At the PET-OMAD-S (machine-learned potential) level, ScHf2TiC4 [P2/m] shows a bulk elastic modulus of 210 GPa.

At the MACE-MPA-0 (machine-learned potential) level, LuSc5Se4Te4 [P-1, triclinic] shows a bulk elastic modulus of 41 GPa.

According to SevenNet-0 (machine-learned potential), MnFe8Ni3 [Pmmm, orthorhombic] has a bulk elastic modulus of 186 GPa.

At the SevenNet-0 (machine-learned potential) level, Mn2IrRh2PtAl2 [P-4m2, tetragonal] shows a bulk elastic modulus of 207 GPa.

According to DFT-PBEsol, ScRuSn5 [P4/mmm] has a bulk elastic modulus of 84 GPa.

At the vdW-DF-C09 level, VAu3 [Pm-3m, cubic] shows a bulk elastic modulus of 159 GPa.

According to DFT-r2SCAN, FeRh2In3 [P4/mmm, tetragonal] (remark: not the ground state) has a bulk elastic modulus of 138 GPa.

At the DFT-PBEsol level, palladium monotelluride [F-43m, cubic] shows a bulk elastic modulus of 81 GPa.

According to PET-OMat-S (machine-learned potential), Ta3Fe2Au [P4/mmm] has a bulk elastic modulus of 206 GPa.

At the SevenNet-0 (machine-learned potential) level, Ni4CoAl5 [P4/mmm, tetragonal] shows a bulk elastic modulus of 172 GPa.

At the PET-OMat-S (machine-learned potential) level, Al5PtNi2 [I4/mmm] shows a bulk elastic modulus of 143 GPa.

At the PET-MAD-S 1.6 (machine-learned potential) level, MgSn2P2 [Cmc21, orthorhombic] shows a bulk elastic modulus of 31 GPa.

According to DFT-PBEsol, RbAsCl4 [C2, monoclinic] has a bulk elastic modulus of 8 GPa.

As measured, HgS (P3221) has a bulk modulus of 19.4 GPa (powder, high-pressure X-ray diffraction to 20 GPa). At the Stillinger-Weber (force field) level, mercuric sulfide [R3m, rhombohedral] (on the lattice of CdS) shows a bulk elastic modulus of 71 GPa.

At the DFT-r2SCAN level, kesterite Cu2ZnSiS4 [I-4] shows a bulk elastic modulus of 87 GPa.

According to DFT-PBEsol, Pb5GeSe3S3 [P4/mmm] (on the lattice of Pb5SnSe3S3) has a bulk elastic modulus of 51 GPa.